DFT results

In the lab, Cu3Sn (Pmmn) shows a bulk modulus of 113.8 GPa (ultrasonic pulse-echo).
Task: estimate the r2SCAN+rVV10 result for Cu3Ti-type Cu₃Sn.
Answer: K0 132 GPa

Task: estimate the r2SCAN+rVV10 result for Zn₂Si₂As₃P (space group C2).
Answer: K0 83 GPa

Task: estimate the r2SCAN result for Ca₂CuAg (space group Amm2).
Answer: K0 39 GPa

Q: What does r2SCAN+rVV10 give for BaSm2S4 (space group Pnma)?
A: The K0 is 55 GPa.